compound	symmetry	theory	result	measured
molybdenum disulphide (MoS₂)	P-6m2	r2SCAN	refractive indices for light polarised (across c) 3.652; refractive indices for light polarised (along c) 2.018	MoS2 (layered, uniaxial, P63/mmc): refractive index = 4.07 (at 1550 nm, in the basal plane, spectroscopic ellipsometry); MoS2 (molybdenite, P63/mmc): refractive index = 4.7 (at 589.3 nm)
wurtz-stannite Ag₂CdGeS₄	-	r2SCAN	refractive indices for light polarised (along a) 2.460; refractive indices for light polarised (along b) 2.512; refractive indices for light polarised (along c) 2.549	-
Ge₂ON₂	Cmc2₁	r2SCAN	refractive indices for light polarised (along a) 1.897; refractive indices for light polarised (along b) 1.966; refractive indices for light polarised (along c) 2.010	Ge2ON2 (phase not stated): refractive index = 1.8 (film, GeO2 layer nitrided by long ammonia anneal)
Aurivillius-phase strontium bismuth tantalate	Cmc2₁	r2SCAN	refractive indices for light polarised (along a) 2.250; refractive indices for light polarised (along b) 2.290; refractive indices for light polarised (along c) 2.288	SrBi2Ta2O9 (Cmc21): refractive index = 2.25 (film, at 1064 nm)
BaZnGeSe₄	Ama2	r2SCAN	refractive indices for light polarised (along a) 2.289; refractive indices for light polarised (along b) 2.291; refractive indices for light polarised (along c) 2.545	-
LiVO₂(TeO₃)	P2₁2₁2₁	r2SCAN	refractive indices for light polarised (along a) 2.109; refractive indices for light polarised (along b) 2.017; refractive indices for light polarised (along c) 2.158	-
ordered AgBSe₁.₅S₀.₅	C2	r2SCAN	refractive indices for light polarised (at θ = 87° from z and φ = 0° from x) 2.694; refractive indices for light polarised (along b) 2.867; refractive indices for light polarised (at θ = 3° from z and φ = 180° from x) 2.877	-
BiInSe₃	R3m	r2SCAN and r2SCAN+rVV10	refractive indices for light polarised (across c) 3.626; refractive indices for light polarised (along c) 3.124	-
KZn₂(BO₃)Br₂	R32	r2SCAN	refractive indices for light polarised (across c) 1.587; refractive indices for light polarised (along c) 1.624	-
AsTeS₂	P1	r2SCAN	refractive indices for light polarised (at θ = 87° from z and φ = 170° from x) 2.372; refractive indices for light polarised (at θ = 4° from z and φ = 39° from x) 2.823; refractive indices for light polarised (at θ = 87° from z and φ = −100° from x) 3.140	-
Pb₃SnTe₄	Pmn2₁	r2SCAN	refractive indices for light polarised (along a) 3.093; refractive indices for light polarised (along b) 3.617; refractive indices for light polarised (along c) 4.555	-
Sr2B2S5	P1	r2SCAN	refractive indices for light polarised (at θ = 59° from z and φ = −25° from x) 1.799; refractive indices for light polarised (at θ = 88° from z and φ = 66° from x) 2.020; refractive indices for light polarised (at θ = 31° from z and φ = 160° from x) 2.123	-